How well do first-principles methods describe CuAuF5 (P-1)?

Volume: calculated: r2SCAN+U 13.69 Å³/atom; r²SCAN 13.68 Å³/atom; PBE 14.97 Å³/atom | measured: 13.74 Å³/atom (diffraction)